Q: What does DFT-PBE give for the (110) facet of InTiF4 (indium titanium fluoride) in P-43m, no. 215 (slab thickness = 7.2 Å) (remark: doubtful: it includes the strain energy of another functional's geometry)?
A: The surface energy is 0.02 J/m².

Q: What does DFT-PBEsol give for the (0001) facet of α-quartz silica (slab thickness = 5.5 Å)?
A: The electron affinity is 4.74 eV.
Experimentally, SiO2 (amorphous) has an electron affinity of 0.9 eV (300 K, approximate).

Task: estimate the DFT-PBEsol result for the (110) surface of TiVCN in P4/mmm (10.4 Å film).
Answer: surface energy 1.55 J/m²

Q: What does PBE+D3(BJ) give for Bi3Sb3SeTe8 in P1, no. 1?
A: The theoretical gap between filled and empty levels is 0.116 eV.

Q: What does DFT-PBEsol give for the (100) facet of SbGa2P2As in Imm2, no. 44 (slab thickness = 7.8 Å)?
A: The electron affinity is 4.81 eV.

Task: estimate the DFT (LDA) result for the (10-10) facet of wurtzite gallium nitride (slab thickness = 11.0 Å).
Answer: electron affinity 4.42 eV
Measurements on it find an electron affinity of 4.06 eV ((10-10) face, scanning tunnelling spectroscopy in vacuum).

Q: What does MACE-MPA-0 (machine-learned potential) give for RbH2ZnOI3 in Cc, no. 9?
A: The volume is 32.5 Å³ per atom.

Task: estimate the rev-vdW-DF2 result for ZrPtS2Se2 in Pm, no. 6.
Answer: hole mass (harmonic mean over directions) 0.715 m_e

Q: What does AM05 give for the (11-20) facet of NiPt intermetallic in P-6m2, no. 187 (slab thickness = 8.0 Å)?
A: The density of states within about 0.2 eV of the Fermi level is 1.659 states/eV per atom, the spin polarisation near the Fermi level is -59.69 % and the largest spin moment on one atom is 0.861 μB.

Q: What does PET-MAD-S 1.6 (machine-learned potential) give for a neutral Ti vacancy (VTi) in TiTaAl6 intermetallic in P4/mmm, no. 123 (32-atom supercell, referenced to the pure elements)?
A: The formation energy is 3.14 eV.

Q: What does MACE-MPA-0 (machine-learned potential) give for PdPt2Ni12 intermetallic in C2/m, no. 12?
A: The bulk modulus is 211 GPa.

Task: estimate the DFT-PBEsol result for Sn substituting for In in CuPt-ordered InGaSb2 in R3m (1 in 7) (remark: doubtful: it includes the strain energy of another functional's geometry).
Answer: substitution energy 0.30 eV